According to HSE06, tetragonal GaSc2Se2F5 in #119 has a calculated band-gap energy of 2.30 eV. At the r2SCAN level, TlHCl2 in I4/mcm shows an average volume per atom of 24.7 Å³/atom. According to PBEsol, monoclinic tin(II) monofluorophosphate (SnPO3F) in #9 has an average volume per atom of 17.0 Å³/atom. In the lab, SnPO3F (P21/c) shows a volume of 14.88 Å³/atom (diffraction). According to derived from harmonic phonons (r²SCAN+U, with PBEsol+U's Born charges), layered lithium iron(III) oxide has a r2SCAN+U lattice heat capacity per unit volume at 298 K in the harmonic approximation of 3.52 MJ/(m³·K). At the r²SCAN+rVV10 level, monoclinic zirconium tetrachloride (ZrCl4) in #13 shows a mass per unit volume of 2.85 g cm⁻³, a formation energy with respect to competing phases of -436 meV/atom and an atomization energy per atom of 4.41 eV atom⁻¹. In the lab, it shows a density of 2.8 g/cm³ (298 K) and a cohesive energy of 4.28 eV per atom (heats of formation). According to HSE06, trigonal Bi2Au3Na2Cs in #164 has a calculated E_g^dir of 0.36 eV. At the PBEsol level, LiPdH in P4/mmm (compare: mixture) shows a V_0 (PBEsol) of 9.74 Å³/atom and an energy of formation ΔE_f (GGA-PBEsol) of -0.424 eV atom⁻¹. At the r2SCAN level, cubic CdIrNaH6 in #216 shows a r2SCAN-calculated ε_inf of 4.60.